## Co2CuAl2 (R-3m, #166), (0001)-plane biaxial strain: -2.4%
PET-OMat-S (machine-learned potential) results
volume: 12.2 Å³ per atom

## Fe3Cu3Se4 (Cm)
revTPSS results
net magnetic moment: 0.72 μB per atom

## W3MoS2Se6 (P3m1, #156), (0001)-plane biaxial strain: -0.8%
PBE+D3(BJ) results
mean electron effective mass: 0.68 electron masses

## CuIn2SnO6 (P-6m2, #187)
GGA-PBEsol results
density of states within about 0.2 eV of the Fermi level: 0.210 states/eV per atom
largest spin moment on one atom: 0.546 μB

## Nb4Pd3P8 (P-4m2)
GGA-PBE results
formation energy: -0.53 eV per atom

## MgZnO2 (P3m1), P3m1 order with 33% unlike pairs
HSE06@PBE results
calculated band gap: 3.27 eV
measured: Mg0.5Zn0.5O (alloy): band gap 4.5 eV (film, metastable solid solution)

## K3B2Nb3O12 (P31m), +2.4% biaxial strain in the (0001) plane
SevenNet-l3i5 (machine-learned potential) results
energy relative to the unstrained cell: 15.08 meV/atom
mean in-plane stress, positive in tension: 7.156 GPa

## 2H-copper indium oxide
r²SCAN results
volume: 13.7 Å³ per atom
measured: CuInO2 (R-3m): volume 13.60 Å³/atom (diffraction)

## HfTi3N4 (C2/m, #12), (100)-plane biaxial strain: +1.2%
GGA-PBE results
volume: 10.3 Å³ per atom

## trimagnesium diarsenide (Mg3As2) (Pn-3m, #224), (001)-plane biaxial strain: +0.8%
PBE0 results
calculated band gap: 2.06 eV
measured: unstrained Mg3As2 (cubic, Ia-3): band gap 2.6 eV

## antiperovskite tetracobalt nitride
GGA-PBEsol results
bulk modulus: 252 GPa

## TiWCo4 (F-43m, #216), (111)-plane biaxial strain: +1.5%
GGA-PBE results
density of states within about 0.2 eV of the Fermi level: 1.621 states/eV per atom
spin polarisation near the Fermi level: -19.36 %
largest spin moment on one atom: 0.597 μB
energy relative to the unstrained cell: 7.125 meV/atom
mean in-plane stress, positive in tension: 6.352 GPa

## BaCaMg4As4 (P2/m, #10), ε_biax = -2.4% in the (001) plane, all other strains zero
HSE06@PBE results
calculated band gap: 1.61 eV

## Cr2Te3 (R-3)
GGA-PBEsol results
remark: doubtful
density of states within about 0.2 eV of the Fermi level: 0.303 states/eV per atom
spin polarisation near the Fermi level: 50.33 %

## AlBNP (Cm, #8), uniaxially strained by +1% along [001]
r²SCAN results
volume: 12.1 Å³ per atom

## Ga7P4Sb3 (Cm, #8), (001)-plane biaxial strain: -0.75%
GGA-PBE results
lattice constant a: 13.52 Å
lattice constant b: 4.078 Å
lattice constant c: 12.33 Å
density: 4.800 g/cm³
mean distance to the nearest neighbour: 2.439 Å
shortest distance from Sb to its first shell of neighbours: 2.602 Å

## AlB5P6 (Amm2, #38)
r2SCAN+rVV10 results
volume: 17.5 Å³ per atom

## LiZnC12 (P6/mmm, #191), (11-20)-plane biaxial strain: -0.8%
GGA-PBE results
strain normal to the (11-20) plane: 0.137 %

## Pd3Ni4 (R3m, #160), magnetic moments reversed on every other (11-20) plane
LDA results
net magnetic moment: 0.00 μB per atom

## Hf2W2N5 (C2/m), +1.5% biaxial strain in the (001) plane
LDA results
calculated band gap: 0.00 eV

## Ge9Si5 (R3m, #160), (0001)-plane biaxial strain: +1.6%
GFN1-xTB (tight binding) results
calculated smallest direct gap: 0.497 eV

## AgZn2GaS4 (Pmn2_1, #31)
r²SCAN results
volume: 20.5 Å³ per atom

## KBiO2 (R-3m, #166)
SevenNet-l3i5 (machine-learned potential) results
remark: without LO-TO splitting
highest zone-center phonon frequency: 397 cm⁻¹

## In2PAs (P3m1)
HSE results
calculated band gap: 0.99 eV

## ZrSeTe (P6_3mc, #186)
optB88-vdW results
volume: 29.2 Å³ per atom

## molybdenum(IV) telluride (MoTe2), 2D slab, in-plane uniaxial ε = -0.8%, ⊥ shortest lattice translation
r²SCAN results
remark: without LO-TO splitting
highest zone-center phonon frequency: 293 cm⁻¹

## Ba3ZrTi2O9 (P4mm, #99), at 15 gigapascals
WC results
mean electron effective mass: 0.58 electron masses

## Ag4InBi (P-6m2)
LDA results
density of states within about 0.2 eV of the Fermi level: 0.286 states/eV per atom

## Si2N2O (Cmc21), -2.4% uniaxial strain along [010]
GGA-PBE results
calculated smallest direct gap: 4.962 eV

## Fe4Co3Ni (P4/mmm), +0.5% uniaxial strain along [110]
WC results
density of states within about 0.2 eV of the Fermi level: 1.061 states/eV per atom
spin polarisation near the Fermi level: -71.75 %
largest spin moment on one atom: 2.782 μB

## ZnIn2GeO6 (P-6m2, #187), at 16 gigapascals
GGA-PBE results
remark: doubtful
lattice constant c: 11.63 Å

## PdCo (P-3m1)
GGA-PBE results
remark: not the ground state
volume: 13.3 Å³ per atom